Computed values

| Compound | Symmetry | System | Method | Remark | Result | measured |
|---|---|---|---|---|---|---|
| titanium orthosilicate (TiSiO4) | No. 164 | - | DFT (r2SCAN) | - | ΔHf -3.03 eV atom⁻¹ | - |
| CdZn3S4 | No. 6 | - | HSE06@PBE | - | calculated direct band gap 2.908 eV | Cd0.25Zn0.75S (alloy, P63mc): band gap = 3.2 eV (film, optical absorption) |
| Cd3Hg3S4Se2 | No. 8 | - | Stillinger-Weber (force field) | without LO-TO splitting | maximum zone-center phonon frequency (no LO-TO splitting) 363 1/cm | - |
| Ag2GaAlS4 | No. 5 | - | SevenNet-l3i5+D3(BJ) (machine-learned potential) | - | mean atomic volume 21.1 Å³/atom | - |
| Ba2RuSnO6 | No. 123 | - | DFT (PBEsol) | - | average DOS within approximately ±0.2 eV of the Fermi level 0.358 states/eV per atom; spin polarization P close to the Fermi level -33.39 %; maximum atom-resolved spin moment 1.314 Bohr magnetons | - |
| Zr3TiO8 | No. 38 | at 8 GPa | DFT (PBEsol) | - | calculated band gap Eg 2.76 eV | - |
| Mo3Ni5B2 | No. 127 | - | DFT (PBE) | - | net spin moment 0.00 Bohr magnetons per atom | - |
| HgZnTe2 | No. 156 | on the lattice of CdZnTe2 | DFT (PBE) | without LO-TO splitting | maximum zone-center phonon frequency (no LO-TO splitting) 163 1/cm | - |
| β-quartz GeO2 | P6222 | - | DFT (PBEsol) | - | mean atomic volume 16.7 Å³/atom | GeO2 (P42/mnm): volume = 9.23 Å³/atom (diffraction) |
| rock salt lead monoselenide | - | at 1 GPa | DFT (PBE) | - | mean atomic volume 29.4 Å³/atom | PbSe (Fm-3m) at ambient pressure: volume = 28.71 Å³/atom (diffraction) |
| Sn3GeSSe7 | - | two-dimensional structure | SCAN | doubtful | E_vac − E_CBM 5.45 eV | - |
| Li2FeAs2O7 | No. 2 | - | PBE+U | - | net spin moment 0.33 Bohr magnetons per atom | - |
| GeSSe | No. 156 | - | optB88-vdW | - | elastic stiffness coefficient c44 9.03 GPa | - |
| ScInNb2S4Se4 | - | two-dimensional structure, +4% biaxial strain in its plane | DFT (PBEsol) | doubtful: the gap is so narrow that the bands may be crossed or inverted | calculated direct band gap 0.130 eV | - |
| Pd3Ni5 | No. 6 | -1.2% biaxial strain in the (001) plane | AM05 | - | net spin moment 0.54 Bohr magnetons per atom | - |
| Sn3V2O8 | - | sheet, +1.2% biaxial strain in its plane | revPBE | - | electron effective mass m* 1.33 mₑ | - |